[r²SCAN] SnCuLu (#186), under biaxial strain of -0.8% in the (10-10) plane: atomic volume = 20.3 Å³/atom
[LDA] niobium monophosphide (#109): atomic volume = 15.4 Å³/atom
[r²SCAN] ZnMn (#221) (remark: doubtful): atomic volume = 14.4 Å³/atom [experimental value: volume 14.47 Å³/atom (diffraction)]
[rigid-ion Morse (force field)] GeSiO4 (Cmmm), +1.5% biaxial strain in the (001) plane: atomic volume = 9.0 Å³/atom
[r²SCAN] MgZnSe2 (P3m1): atomic volume = 24.5 Å³/atom
[PET-OMat-S (machine-learned potential)] half-Heusler SnAuMg (#216): atomic volume = 23.1 Å³/atom [experimental value: volume 21.95 Å³/atom (diffraction)]
[r2SCAN+D3(BJ)] ordered In₀.₅Ga₀.₂₅Al₀.₂₅N (#6): atomic volume = 13.1 Å³/atom
[GGA-PBEsol] BAl₅As₆ (#25): atomic volume = 21.2 Å³/atom
[PET-OMat-S (machine-learned potential)] ordered GaP₀.₅As₀.₂₅Sb₀.₂₅ (#8): atomic volume = 23.7 Å³/atom
[r²SCAN] Cs2SnI6 (Fm-3m), -2% uniaxial strain along [001]: atomic volume = 45.9 Å³/atom [experimental value: unstrained Cs2SnI6 (Fm-3m): volume 43.67 Å³/atom (293 K, diffraction)]
[rVV10] ordered W₀.₅Mo₀.₅O₃ (#6), +1.2% [010] uniaxial strain: atomic volume = 12.9 Å³/atom
[PET-OMAD-S (machine-learned potential)] Ni₃Zr₃Sb₄ (#220), external pressure of 7.5 GPa: atomic volume = 17.4 Å³/atom [experimental value: Ni3Zr3Sb4 (I-43d) at ambient pressure: volume 18.60 Å³/atom (295 K, diffraction)]
[PET-OMat-S (machine-learned potential)] dicesium telluride (#194): atomic volume = 50.7 Å³/atom
[PET-MAD-S 1.6+D3(BJ) (machine-learned potential)] ordered MgSn₀.₅Ge₀.₅N₂ (#7), under biaxial strain of +0.75% in the (100) plane: atomic volume = 12.8 Å³/atom
[GGA-PBE] CoMnTe₂S₂ (#6), under biaxial strain of +2.4% in the (001) plane (remark: doubtful): atomic volume = 19.4 Å³/atom
[GGA-PBEsol] Ti₅NbO₁₂ (#12), under biaxial strain of -0.8% in the (001) plane: atomic volume = 10.5 Å³/atom
[PBE+D3(BJ)] Ga₂InAs₃ (#119), under biaxial strain of +2.4% in the (001) plane: atomic volume = 25.7 Å³/atom
[PBE+D3(BJ)] PbCdLi₂ (#216): atomic volume = 20.1 Å³/atom [experimental value: volume 19.97 Å³/atom (diffraction)]
[GGA-PBE] InNaGeS₄ (#173), external pressure of 8 GPa: atomic volume = 24.0 Å³/atom
[GGA-PBE] MoCrO₆ (#123): atomic volume = 13.1 Å³/atom
[r²SCAN] ordered GeS₀.₅Te₀.₅ (#8), under biaxial strain of -2% in the (001) plane: atomic volume = 24.2 Å³/atom
[PET-OMat-S (machine-learned potential)] Co₂PdPtGe₄ (#6): atomic volume = 15.1 Å³/atom
[GGA-PBE] Zr₂PbBaO₆ (#38): atomic volume = 15.0 Å³/atom
[LDA] 2H-tungsten(IV) sulfide: atomic volume = 16.9 Å³/atom [experimental value: volume 17.68 Å³/atom (diffraction)]
[PET-OMAD-S (machine-learned potential)] rutile-type ruthenia, under biaxial strain of -2.4% in the (001) plane: atomic volume = 10.0 Å³/atom [experimental value: unstrained RuO2 (P42/mnm): volume 10.45 Å³/atom (diffraction)]
[PET-OMat-S (machine-learned potential)] MoCoSr₂O₆ (#225): atomic volume = 12.7 Å³/atom
[MACE-MPA-0 (machine-learned potential)] HfZrN (#31): atomic volume = 15.8 Å³/atom
[GGA-PBEsol] Ag₂NaBN₂ (#139): atomic volume = 14.0 Å³/atom
[GGA-PBE] SnTeO₅ (#62): atomic volume = 18.6 Å³/atom
[GGA-PBE] TiWO5 (Pmn21), -0.8% biaxial strain in the (001) plane: atomic volume = 13.4 Å³/atom
[PET-OMAD-S (machine-learned potential)] plumbous iodide (#136): atomic volume = 44.9 Å³/atom [experimental value: PbI2 (R-3m): volume 41.84 Å³/atom (diffraction)]
[r²SCAN] TiV3O8 (P2/m), +1% biaxial strain in the (001) plane: atomic volume = 10.0 Å³/atom